{"formula": "GeSi5N8", "sg": "I-4", "case": "+1.5% biaxial strain in the (100) plane", "xc": "PBE", "computed band gap Eg [eV]": 3.41}
{"formula": "wurtzite SiGe", "sg": "P63mc", "xc": "HSE06", "computed band gap Eg [eV]": 1.02, "experiment": "Si0.5Ge0.5 (alloy, amorphous): optical gap = 1.43 eV (film, hydrogenated a-Si,Ge:H, about 50 at.% Ge, magnetron sputtered, Tauc plot)"}
{"formula": "γ-GeTe", "sg": "Pnma", "xc": "LDA", "computed band gap Eg [eV]": 0.46, "experiment": "GeTe (distorted rock salt, R3m): band gap = 0.6 eV"}
{"formula": "GeMg4O8Si", "sg": "P3m1, #156", "xc": "MS2", "computed band gap Eg [eV]": 4.42}
{"formula": "C4Ge2Pb5Sn", "sg": "P3m1, #156", "xc": "optB86b-vdW", "computed band gap Eg [eV]": 0.00}
{"formula": "MoN2W", "sg": "Pmm2, #25", "case": "-2% equibiaxial strain in (100)", "xc": "PBEsol", "computed band gap Eg [eV]": 0.00}
{"formula": "gallium(III) arsenide (GaAs)", "xc": "HSE06+D3(BJ)", "computed band gap Eg [eV]": 1.39, "experiment": "band gap = 1.43 eV (zincblende)"}
{"formula": "GeSi5", "sg": "P3m1, #156", "case": "under 3 GPa pressure", "xc": "PBEsol0", "computed band gap Eg [eV]": 1.70}
{"formula": "zinc-blende tin carbide", "xc": "HSE06", "remark": "doubtful: the k-points may have missed a band edge, or a crossing of bands", "computed band gap Eg [eV]": 2.11}
{"formula": "AlIn3N4", "sg": "R3m, #160", "xc": "HSE03", "computed band gap Eg [eV]": 0.80}
{"formula": "O3PbRu", "sg": "Pm-3m, #221", "xc": "LDA", "computed band gap Eg [eV]": 0.00}
{"formula": "Ga3InS3Se", "sg": "P3m1, #156", "case": "-3% uniaxial strain parallel to [0001]", "xc": "r2SCAN0", "computed band gap Eg [eV]": 2.74}